First-principles data

Compound & Symmetry & Case & experiment & Theory & Remark & Highest phonon wavenumber at q = 0 (without LO–TO splitting) [cm⁻¹] \\
\hline
ZnTeO$_{4}$ & Pnma & - & - & MACE-MPA-0 (machine-learned potential) & without LO-TO splitting & 769 \\
SiGe & P$\bar{6}$m2 & -0.5% biaxial strain in the (10-10) plane & Si0.5Ge0.5 (diamond-type random alloy, Fd-3m): highest zone-centre phonon 490 cm⁻¹ (film, 300 K, Raman scattering) & Tersoff (force field) & without LO-TO splitting & 509 \\
YInN$_{2}$ & R$\bar{3}$m & - & - & PBEsol & without LO-TO splitting & 544 \\
Hf$_{2}$GeSiSe$_{2}$ & P$\bar{4}$m2 & - & - & PET-OMat-S (machine-learned potential) & without LO-TO splitting & 301 \\
zinc-blende ZnS & F$\bar{4}$3m & +4.5% shear strain between [110] and [001] & unstrained ZnS (F-43m): highest zone-centre phonon 277 cm⁻¹ (Raman scattering at room temperature) & Stillinger-Weber (force field) & without LO-TO splitting & 475 \\
trigonal Te & P3121 & - & highest zone-centre phonon 141 cm⁻¹ (Raman at room temperature) & PBE+D3(BJ) & without LO-TO splitting & 126 \\
InBiPBr & - & sheet & - & PBE & without LO-TO splitting & 250 \\
HfZr$_{3}$V$_{2}$N$_{6}$ & P$\bar{3}$m1 & - & - & MACE-MPA-0 (machine-learned potential) & without LO-TO splitting & 421 \\
LiAgCl$_{2}$ & R$\bar{3}$m & +1.6% uniaxial strain along [1-100] & - & SevenNet-l3i5 (machine-learned potential) & without LO-TO splitting & 251 \\
Nb$_{4}$TiC$_{2}$N$_{3}$ & P$\bar{6}$m2 & - & - & MACE-MPA-0 (machine-learned potential) & without LO-TO splitting & 581 \\
beta-brass (CuZn) & - & at 7.5 GPa & - & PET-OMAD-S (machine-learned potential) & without LO-TO splitting & 231 \\
HfSnO$_{4}$ & Cmmm & on the lattice of HfGeO4 & - & LDA & without LO-TO splitting & 937 \\
Pb$_{3}$ZrSn$_{2}$O$_{9}$ & Cm & on the lattice of Pb3ZrTi2O9 & - & PBEsol & without LO-TO splitting & 867 \\
GeC & - & sheet, -0.8% uniaxial strain along a shortest lattice vector & - & GFN1-xTB (tight binding) & without LO-TO splitting & 816 \\
NiSi & Pmmn & -3% uniaxial strain along [001] & NiSi (Pnma): highest zone-centre phonon 398 cm⁻¹ (film, Raman scattering at room temperature) & PBEsol & without LO-TO splitting & 467 \\
Mg$_{4}$Ta$_{2}$S$_{9}$ & P$\bar{3}$c1 & - & - & MACE-MPA-0 (machine-learned potential) & without LO-TO splitting & 402 \\
In2GaAlN4 & P21 & +1.5% shear strain between [100] and [010] & - & PBEsol & without LO-TO splitting & 696 \\
CaF2-type CoSi$_{2}$ & - & - & - & MACE-MPA-0 (machine-learned potential) & without LO-TO splitting & 316 \\
AlBNAs & P-6m2 & - & - & r²SCAN+D3(BJ) & without LO-TO splitting & 974 \\
TiO$_{2}$ & P6$_{2}$22 & - & TiO2 (rutile, P42/mnm): highest zone-centre phonon 24.78 THz (B2g mode, Raman scattering) & PBE & without LO-TO splitting & 953 \\
MgCdZn$_{2}$S$_{4}$ & Amm2 & - & - & SevenNet-l3i5 (machine-learned potential) & without LO-TO splitting & 344 \\
rock-salt MgO & - & - & highest zone-centre phonon 396.5 cm⁻¹ (rocksalt, single crystal, 295 K, infrared reflectance) & PBE & without LO-TO splitting & 373 \\
CdMg$_{2}$As$_{2}$ & P$\bar{3}$m1 & - & - & PBE & without LO-TO splitting & 261 \\
In$_{3}$Na$_{5}$O$_{4}$ & I4/mmm & - & - & SevenNet-0 (machine-learned potential) & without LO-TO splitting & 379 \\